Simulation summary

| Formula | Space group | Case | Theory | Remark | Average volume per atom [Å^3/atom] | experiment |
|---|---|---|---|---|---|---|
| GeGaAsTe | P3m1 | - | PET-OMAD-S+D3(BJ) (machine-learned potential) | doubtful: it relaxed to a cell whose proportions differ from the given one's by over 8% | 24.4 | - |
| Ti2IrSi3 | P4/mmm | - | rev-vdW-DF2 | - | 14.1 | - |
| IrAgCu2 | P4/mmm | pressure: 5 GPa | DFT-LDA | - | 12.7 | - |
| LuTaO4 | Cmcm | - | r2SCAN meta-GGA | - | 15.6 | LuTaO4 (P2/c): volume 11.92 Å³/atom (diffraction) |
| Nb5Ni | Cmmm | biaxial ε_∥ = +1%, (001) plane | r2SCAN meta-GGA | - | 16.9 | unstrained Nb5Ni (Fd-3m): volume 16.44 Å³/atom (diffraction) |
| Nb4Ru | Fmmm | - | r2SCAN meta-GGA | - | 17.1 | - |
| ScRhNi2 | P4/mmm | - | HSE06 hybrid DFT | doubtful: it relaxed to a cell whose proportions differ from the given one's by over 8% | 13.9 | - |
| YIr4In | F-43m | - | DFT-LDA | - | 16.9 | - |
| YZrAs | P4/nmm | - | r2SCAN-L | - | 22.3 | - |
| Mo3WN2 | Pmm2 | +2% uniaxial strain along [001] | r2SCAN+SOC | - | 12.1 | - |
| In2Ga2PAs3 | R3m | pressure: 2 GPa | GGA-PBEsol | - | 24.0 | - |
| Pd4Al3Ga | Im-3m | - | MACE-MPA-0 (machine-learned potential) | - | 14.5 | - |
| BaS2O6 | R3 | - | PBEsol+D3(BJ) | - | 18.9 | - |
| TiIrRhGa | I-4m2 | - | r2SCAN meta-GGA | - | 14.2 | - |
| Cd2Hg2SSeTe2 | Amm2 | - | optB88-vdW | - | 32.2 | - |
| Ba2Sr2In3GaAl4 | I4mm | - | PET-OMat-S (machine-learned potential) | - | 29.9 | - |
| Ta4RhCu | Cmmm | - | WC | - | 16.2 | - |
| Ba6NaCd2In3 | Immm | -1% biaxial strain in the (010) plane | r2SCAN meta-GGA | - | 38.9 | - |
| Sn3Mg3S5Te | P3m1 | - | r2SCAN meta-GGA | - | 28.8 | - |
| AgMgVSO3 | P1 | - | GGA-PBEsol | - | 16.9 | - |
| NbVAu2 | P4/mmm | biaxial ε_∥ = +1.5%, (110) plane | HSE03 | - | 16.5 | - |
| Ti2N | Pmmn | - | r2SCAN meta-GGA | - | 12.5 | Ti2N (I41/amd): volume 12.58 Å³/atom (diffraction) |
| MgCN2 | R-3m | - | PET-MAD-S 1.6 (machine-learned potential) | - | 10.9 | - |
| Mg2ScCu | P4mm | - | PET-OMat-S (machine-learned potential) | - | 19.8 | - |